DFT results

MgAl2S4 (space group Cmcm) / hybrid DFT (HSE06) / calculated least direct gap 4.10 eV; vs experiment: MgAl2S4 (Pnma): band gap = 4.33 eV (single crystal, 13 K, optical absorption)
orthorhombic SnPtO$_4$ (space group P2$_1$2$_1$2, orthorhombic) / hybrid DFT (HSE06) / calculated least direct gap 2.54 eV
monoclinic AgLiSe$_2$ (space group P2$_1$/c, monoclinic) / hybrid DFT (HSE06) / calculated least direct gap 0.52 eV
cubic Al$_3$InSb$_4$ (space group P$\bar{4}$3m, cubic) / hybrid DFT (HSE06) / calculated least direct gap 1.51 eV
hexagonal BS (space group P6$_3$/mmc, hexagonal) / hybrid DFT (HSE06) / calculated least direct gap 3.98 eV
perovskite GaLuO$_3$ (space group Pnma, orthorhombic) / hybrid DFT (HSE06) / calculated least direct gap 5.74 eV / calculated band gap with spin-orbit coupling 5.71 eV
rhombohedral ZrI$_2$ (space group R$\bar{3}$m, rhombohedral) / hybrid DFT (HSE06) / calculated least direct gap 1.61 eV; vs experiment: ZrI2 (α (β-MoTe2 type), P21/m): band gap = 0.1 eV (approximate, electrical)
triclinic SnCa$_2$SiO$_4$Br$_2$ (space group P$\bar{1}$, triclinic) / hybrid DFT (HSE06) / calculated least direct gap 4.82 eV / calculated band gap with spin-orbit coupling 4.74 eV
trigonal AlLaN$_2$ (space group P3$_1$21, trigonal) / HSEsol / calculated least direct gap 3.94 eV / density 5.65 g/cm³ / energy above competing phases -4 meV/atom
rhombohedral Sn$_2$MgAs$_2$S$_2$ (space group R$\bar{3}$m, rhombohedral) / HSE06+D3 / calculated least direct gap 1.71 eV / density 4.66 g/cm³ / energy above competing phases 78 meV/atom
Cd2AsP (space group P21/c) / hybrid DFT (HSE06) / calculated least direct gap 1.07 eV
cubic Ga$_6$CdAs$_4$Se$_4$ (space group F$\bar{4}$3m, cubic) / hybrid DFT (HSE06) / calculated least direct gap 0.79 eV
C-type La$_2$O$_3$ / hybrid DFT (HSE06) / calculated least direct gap 5.09 eV; vs experiment: La2O3 (C-form, Ia-3): optical gap = 5.6 eV (film, onset of strong absorption, UV absorption edge)
monoclinic Sn$_{23}$O$_{44}$ (space group P2/m, monoclinic) / hybrid DFT (HSE06) / calculated least direct gap 1.85 eV
triclinic Ti$_3$Mn$_4$Ge$_5$O$_{20}$ (space group P$\bar{1}$, triclinic) / r2SCAN+U / calculated least direct gap 2.68 eV / calculated band gap with spin-orbit coupling 2.67 eV
half-Heusler InLiSi / hybrid DFT (HSE06) / calculated least direct gap 1.20 eV
CeTh4O10 (space group I4/mmm) / hybrid DFT (HSE06) / calculated least direct gap 3.52 eV / density 9.57 g/cm³ / energy above competing phases 7 meV/atom
ZrAt2 (space group P63/mmc) / hybrid DFT (HSE06) / calculated least direct gap 1.42 eV
tetragonal Au$_2$CaO$_4$ (space group I4$_1$/a, tetragonal) / B3LYP / calculated least direct gap 3.57 eV / calculated band gap with spin-orbit coupling 3.41 eV / density 8.72 g/cm³ / energy above competing phases -166 meV/atom
monoclinic Al$_2$Ge$_3$O$_9$ (space group P2/m, monoclinic) / hybrid DFT (HSE06) / calculated least direct gap 3.50 eV / calculated band gap with spin-orbit coupling 3.50 eV / density 4.67 g/cm³ / energy above competing phases 58 meV/atom
cubic MoCu$_3$O$_6$ (space group Pa$\bar{3}$, cubic) / DFT (r2SCAN) / calculated least direct gap 1.10 eV
SrRu2H6 (space group Pnma) / hybrid DFT (HSE06) / calculated least direct gap 1.86 eV / density 6.24 g/cm³
triclinic GaInMgTe$_2$Se$_2$ (space group P1, triclinic) / hybrid DFT (HSE06) / calculated least direct gap 2.07 eV
tetragonal CS$_2$ (space group I$\bar{4}$2d, tetragonal) / hybrid DFT (HSE06) / calculated least direct gap 2.58 eV / density 2.72 g/cm³ / energy above competing phases 581 meV/atom; vs experiment: CS2 (Cmce): density = 1.554 g/cm³
α-quartz SiO$_2$ (space group P3$_2$21, trigonal) / hybrid DFT (HSE06) / calculated least direct gap 8.08 eV; vs experiment: SiO2 (P42/mnm): optical gap = 8.75 eV (single crystal, 290 K, optical absorption threshold)
triclinic MoNOF$_7$ (space group P1, triclinic) / hybrid DFT (HSE06) / calculated least direct gap 4.88 eV
tetragonal CuBaF$_4$ (space group I4/mcm, tetragonal) / r2SCAN+U / calculated least direct gap 3.69 eV
monoclinic In$_4$O$_{11}$N$_2$ (space group C2, monoclinic) / r2SCAN+rVV10 / calculated least direct gap 1.99 eV
monoclinic Cu$_2$B$_2$Se$_3$S (space group C2, monoclinic) / hybrid DFT (HSE06) / calculated least direct gap 2.36 eV
MgCdS2 (space group Pmc21) / hybrid DFT (HSE06) / calculated least direct gap 3.25 eV / calculated band gap with spin-orbit coupling 3.23 eV / density 3.47 g/cm³ / energy above competing phases 8 meV/atom
orthorhombic CuRb$_3$O$_2$F$_2$ (space group Immm, orthorhombic) / HSEsol / calculated least direct gap 3.41 eV / calculated band gap with spin-orbit coupling 3.15 eV / density 4.17 g/cm³ / energy above competing phases 40 meV/atom
Ni(ClO4)Cl (space group C2/c) / r2SCAN+U / calculated least direct gap 3.13 eV